Calculated properties

| formula | space group | case | observed | functional | remark | result |
|---|---|---|---|---|---|---|
| orthorhombic LaZnAl | No. 44 | - | - | HSE06 | - | density of electronic states g(E) within roughly 0.2 eV on either side of the Fermi level 0.355 states/eV per atom |
| rhombohedral ordered In0.5Ga0.5F3 | No. 148 | - | - | PBEsol | - | electron effective mass 0.50 m_0 |
| rhombohedral PdNiO2 | No. 166 | - | - | PBEsol | - | computed band gap 0.00 eV |
| TeS3 | R-3c | - | - | HSE06 | - | density of electronic states g(E) within roughly 0.2 eV on either side of the Fermi level 0.348 states/eV per atom |
| monoclinic Pb6SSe5 | No. 12 | +0.5% isotropic strain within the (100) plane | - | PBEsol | - | strain-induced change in total energy 0.322 meV atom⁻¹; mean in-plane stress (negative in compression) 0.368 GPa |
| Nb5In | P4/mmm | +3.6% biaxial strain in the (001) plane, other dimensions held | - | HSE06 | - | computed band gap 0.00 eV |
| monoclinic ScCuSTe | No. 12 | - | - | r2SCAN | - | computed band gap 0.34 eV |
| orthorhombic TaRu5 | No. 65 | - | - | WC | - | density of electronic states g(E) within roughly 0.2 eV on either side of the Fermi level 1.008 states/eV per atom |
| monoclinic AuGeTe4 | No. 12 | +2.4% equibiaxial strain in (010), other strain components zero | - | MACE-MPA-0 (machine-learned potential) | - | strain-induced change in total energy 4.737 meV atom⁻¹; mean in-plane stress (negative in compression) 0.828 GPa |
| tetragonal TaAs | No. 109 | +3% shear, axes [001] and [110] | unstrained TaAs (non-centrosymmetric body-centred tetragonal, I41md): highest zone-centre phonon = 260.9 cm⁻¹ (single crystal, 300 K, polarized Raman scattering) | vdW-DF2 | without LO-TO splitting | ω_max(Γ) 235 1/cm |
| orthorhombic LuScTe2BrCl | No. 25 | -3% isotropic strain within the (001) plane | - | r²SCAN+D3(BJ) | - | computed smallest valence-to-conduction band gap at the same k-point 0.791 eV |
| rhombohedral ordered Ga0.25Al0.75As0.25Sb0.75 | No. 160 | uniaxial [1-100] strain of +3% | - | HSE06 | - | computed band gap 0.64 eV |